Calculated properties

| Formula | Space group | System | Functional | Result | experimental value |
|---|---|---|---|---|---|
| Nb2AgNaO6 | No. 146 | - | MACE-MPA-0 (machine-learned potential) | cell volume per atom 13 Å3/atom | - |
| titanium | No. 225 | - | GGA-PBEsol | elastic stiffness coefficient c44 59.02 GPa; Poisson's ratio ν_H in the Hill approximation 0.352; v_L (polycrystal) 5.854 km s⁻¹; transverse acoustic velocity v_T in polycrystalline form 2.795 km s⁻¹; Debye characteristic temperature from elastic data 366.6 K | Ti (P63/mmc): Poisson's ratio = 0.31 (polycrystal, 298 K), longitudinal speed of sound = 6.07 km/s (polycrystal, 295 K); Ti (phase not stated): transverse speed of sound = 3125 m/s, or 3.125 km/s (polycrystal, 293 K, isotropic, unbounded solid), Debye temperature = 420 K (calorimetric, from low-temperature heat capacity) |
| GaAl2ScO6 | No. 146 | shear strain of +1.12% between the [1-100] and [0001] directions | GGA-PBEsol | computed band gap 4.4 eV | - |
| CaHgBi | F-43m | on the lattice of CaAuBi | GGA-PBEsol | average DOS within approximately ±0.2 eV of the Fermi level 0.587 states/eV per atom; ⟨v_F⟩ 5.792 10⁵ m/s | - |